Calculated properties

Task: estimate the HSE06 result for Mn2S4Sn (space group Cmmm) (+2.25% shear, axes [010] and [100]).
Answer: magnetic moment 0.00 μB per atom

Task: estimate the r²SCAN result for CuGdO2 (space group P6_3/mmc) (-3% (0001) biaxial strain).
Answer: magnetic moment 1.75 μB per atom

Task: estimate the r²SCAN result for FPrSe (space group P4/nmm).
Answer: magnetic moment 0.67 μB per atom

Task: estimate the MS1 result for 1T-S2V.
Answer: magnetic moment 0.33 μB per atom

Q: What does HSE03 give for ordered GdNiSi2.5Ge0.5 (space group Amm2)?
A: The magnetic moment is 1.41 μB per atom.

Q: What does LDA give for Al2CoPt (space group P2_1)?
A: The magnetic moment is 0.00 μB per atom.

Task: estimate the LDA (VWN) result for HfNb2Mn3 (space group P4/mmm).
Answer: magnetic moment 0.00 μB per atom

Q: What does vdW-DF-C09 give for TiWS2Te2 (space group P-6m2)?
A: The magnetic moment is 0.00 μB per atom.

Task: estimate the LDA+U result for Fe2IKO6 (space group R3).
Answer: magnetic moment 0.00 μB per atom

Task: estimate the r²SCAN+rVV10 result for Bi2Mn2Sr (space group I4/mmm) (P = 0.5 GPa).
Answer: magnetic moment 0.00 μB per atom

Q: What does GGA-PBEsol give for FeTa5 (space group P4/mmm) (-1.2% (100) biaxial strain)?
A: The magnetic moment is 0.07 μB per atom.

Q: What does r²SCAN+SOC give for MnTaTe4 (space group P2/m)?
A: The magnetic moment is 0.67 μB per atom.

Task: estimate the BLYP+U result for anti-ThCr2Si2-type BiGd2O2.
Answer: magnetic moment 2.80 μB per atom

Task: estimate the vdW-DF-cx result for Co2P2Y (space group I4/mmm) (under biaxial strain of -2.4% in the (100) plane, other dimensions fixed).
Answer: magnetic moment 0.24 μB per atom

Task: estimate the r²SCAN result for CsLiMnTe2 (space group I-4m2) (-0.8% (001) biaxial strain) (remark: not the ground state).
Answer: magnetic moment 1.00 μB per atom

Task: estimate the WC result for Fe2P (space group I4/mcm).
Answer: magnetic moment 0.96 μB per atom
Experiment gives Fe2P (P-62m) a saturation moment per atom of 0.98 μB (single crystal, 4.2 K, magnetization along the principal axes).

Task: estimate the vdW-DF-cx result for Co4FeTi3 (space group Im-3m).
Answer: magnetic moment 0.55 μB per atom

Q: What does N12 give for As6C6Mn2Ru (space group P-31m)?
A: The magnetic moment is 0.67 μB per atom.

Task: estimate the LDA result for CoNiPt2 (space group P2/m) (under biaxial strain of +2.4% in the (001) plane, other dimensions fixed).
Answer: magnetic moment 0.78 μB per atom

Task: estimate the GGA-PBEsol result for CeAu2Al (space group Fm-3m) (on the lattice of CeAu2In).
Answer: magnetic moment 0.13 μB per atom

Q: What does r²SCAN give for Br6Cu2Mo (space group R-3) (-1.2% (0001) biaxial strain)?
A: The magnetic moment is 0.22 μB per atom.

Q: What does r²SCAN+rVV10 give for ordered La2TiMg0.5Zn0.5N (space group I4/mmm)?
A: The magnetic moment is 0.31 μB per atom.

Q: What does r²SCAN+D3(BJ)-ATM give for N5Ta2Ti3 (space group P-6m2) (constrained to the Ta2W3N5 lattice)?
A: The magnetic moment is 0.28 μB per atom.

Task: estimate the GGA-PBEsol result for F6GaV (space group R-3) (+1.5% (0001) biaxial strain).
Answer: magnetic moment 0.25 μB per atom

Q: What does GGA-PBEsol give for Fe3OsRu2Ta3Zn3 (space group Imm2)?
A: The magnetic moment is 0.18 μB per atom.

Q: What does GGA-PBEsol give for Co2PtTi (space group P4/mmm) (-0.75% (001) biaxial strain) (remark: doubtful: the cells may be in different spin or electronic states, so their differences needn't come from the stated change)?
A: The magnetic moment is 0.00 μB per atom.

Q: What does PBEsol+SOC give for Fe3PbSb2 (space group P-6m2)?
A: The magnetic moment is 1.24 μB per atom.

Task: estimate the AM05 result for stannite CuInMn2Se4 (-1.5% (001) biaxial strain).
Answer: magnetic moment 0.00 μB per atom

Task: estimate the PBEsol+SOC result for La2NiO2 (space group I4/mmm) (remark: doubtful: the cell's symmetry or starting geometry may have kept it from a lower structure).
Answer: magnetic moment 0.00 μB per atom

Task: estimate the GGA-PBEsol result for BaIrO6Si (space group P312) (+2% [11-20] uniaxial strain).
Answer: magnetic moment 0.13 μB per atom

Q: What does AM05 give for NiTa (space group P4/mmm) (constrained to the TaPd lattice)?
A: The magnetic moment is 0.00 μB per atom.

Task: estimate the GGA-PBEsol result for F6VZn (space group P312) (constrained to the ZnNbF6 lattice).
Answer: magnetic moment 0.12 μB per atom